Simulation summary

* Cd4SSeTe2 (Pm, No. 6), under an applied pressure of 1.5 GPa: HSE06@PBE calculated band gap 1.1 eV
* Mg3PdCu8 (P-4m2): SevenNet-l3i5 (machine-learned potential) formation enthalpy -0.2 eV/atom
* YScInN3 (P3m1), +1.6% biaxial strain in the (10-10) plane: DFT-PBEsol cell volume per atom 13 Å³/atom
* MnNi3F8 (P2/m): LDA+U (remark: doubtful) hole effective mass (harmonic mean over directions) 4.088 m₀
* Pb2ZrTiO6 (I4/m): DFT-PBEsol hole effective mass (harmonic mean over directions) 0.659 m₀
* CoCu (Cmmm, No. 65): EAM (force field) lowest optical-branch frequency at the BZ center (negative for an imaginary mode) -68.33 cm-1
* MoSSe, freestanding sheet: DFT-PBE (remark: doubtful) E_vac − E_VBM 5.4 eV
* BiAsSe4 (Cm, No. 8): PET-OMat-S (machine-learned potential) formation enthalpy 0.0 eV/atom
* L12 Ni3Fe (Pm-3m), +1% biaxial strain in the (001) plane: EAM (force field) cell volume per atom 10 Å³/atom; vs observed: unstrained Ni3Fe (Pm-3m): volume = 11.14 Å³/atom (diffraction)
* Sr2VAlO5 (Ima2, No. 46): PBE+U highest spin magnetic moment among all atomic sites 1.850 Bohr magnetons
* SnGeO4 (Cmmm, No. 65), +3% uniaxial deformation along [001]: DFT (LDA) cell volume per atom 11 Å³/atom
* rutile hafnium dioxide (P4_2/mnm, No. 136): DFT-PBEsol electron effective mass m* 0.72 m₀
* CdCl2 (cadmium(II) chloride) (R-3m, No. 166): DFT (LDA) compression modulus 31 GPa
* Y6AlC2Pb (P4/mmm, No. 123): WC electronic density of states at the Fermi level N(EF) 0.315 states/eV per atom
* Fe2CoNi (P-6m2, No. 187), ε_biax = -1% in the (11-20) plane: MEAM (force field) cell volume per atom 11 Å³/atom
* Cu6Al5 (C2/c, No. 15), +3% (001) biaxial strain, out-of-plane dimension fixed: DFT-PBEsol density of states within about 0.4 eV of the Fermi energy 0.351 states/eV per atom, mean biaxial stress (tension positive) 6.544 GPa